GaRhO<sub>4</sub>(1 1 0) surface [I4<sub>1</sub>md], 11.2 Å film by HISS => ionization potential (IP) 8.75 eV
Mn<sub>2</sub>LaBSi<sub>2</sub> [P4/mmm] by HSE (remark: doubtful: the cells may be in different spin or electronic states, so their differences needn't come from the stated change) => spin polarization near E<sub>F</sub> 44.30 %, largest local spin magnetic moment μ<sub>spin</sub> 1.430 μ_B
Y2AuZn5 [P21/m] by r²SCAN => near-Fermi-level density of states (DOS, window half-width ≈ 0.4 eV) 0.499 states/eV per atom
OsHfAs(10-10) surface [P-62m], 16.9 Å film by GGA-PBEsol => work function Φ 3.94 eV
ZnGa<sub>2</sub>Se<sub>4</sub> (zinc gallium selenide) [P-42m], Bi<sub>Se</sub>, 1 in 16 by HSE => calculated largest energy gap near the Fermi level 0.808 eV, calculated HOMO-LUMO gap 0.808 eV, M<sub>tot</sub> per cell 1 μ_B, largest local spin magnetic moment μ<sub>spin</sub> 0.291 μ_B; vs experiment: undoped ZnGa2Se4 (defective stannite, I-42m): band gap 2.44 eV (single crystal, 0 K, temperature-dependent optical absorption)
SnAgSc(10-10) surface [P6<sub>3</sub>mc], 15.8 Å film by TASK => near-Fermi-level density of states (DOS, window half-width ≈ 0.2 eV) 0.273 states/eV per atom
ScCaSe<sub>2</sub>(1 0 0) surface [P4/nmm], 9.9 Å film by GGA-PBEsol => work function Φ 2.81 eV
Co<sub>8</sub>MoNb<sub>3</sub> [P3m1] by PBEsol+SOC => near-Fermi-level density of states (DOS, window half-width ≈ 0.4 eV) 1.580 states/eV per atom, largest local spin magnetic moment μ<sub>spin</sub> 1.150 μ_B, magnitude of the largest atomic orbital magnetic moment 0.051 μ_B
Fe7Pt3Ni2 [P2/m], neutral Fe vacancy (site 2 of 5), 24-atom cell, from the pure elements by N12 (remark: doubtful: it includes the strain energy of another functional's geometry) => E<sub>f</sub> 1.77 eV
Al<sub>2</sub>GaIn<sub>2</sub>As<sub>5</sub>(0 1 0) surface [Imm2], 6.2 Å film by r2SCAN+D4 => calculated bandgap 0.44 eV
Al<sub>4</sub>Cu<sub>2</sub>NiRh [C2], Pt<sub>Ni</sub>, 1 in 4 by PET-OMat-S (machine-learned potential) => energy of substitution -0.56 eV
clinohedrite (CaH<sub>2</sub>ZnSiO<sub>5</sub>), N<sub>O</sub> (site 5 of 5), 1 in 20 by GGA-PBEsol => calculated largest energy gap near the Fermi level 2.679 eV, calculated HOMO-LUMO gap 0.546 eV
Sn<sub>2</sub>SSe [R3m], S<sub>Sn</sub><sup>×</sup> (next to 3 S), 28-atom cell, from the pure elements by rVV10 => E<sub>f</sub> 1.25 eV
CuPt<sub>5</sub>(1 0 0) surface [C2/m], 11.6 Å film by HSE12s (remark: doubtful: it includes the strain energy of another functional's geometry) => surface energy per unit area 1.91 J/m²
Co<sub>3</sub>Fe<sub>2</sub>Mn(1 0 1) surface [P4/mmm], 10.7 Å film by HSE (remark: doubtful: it includes the strain energy of another functional's geometry) => surface energy per unit area 2.18 J/m²
Y<sub>5</sub>Ge<sub>3</sub> [Fmmm], As<sub>Ge</sub> (9-fold site), 1 in 12 by r²SCAN => near-Fermi-level density of states (DOS, window half-width ≈ 0.4 eV) 0.893 states/eV per atom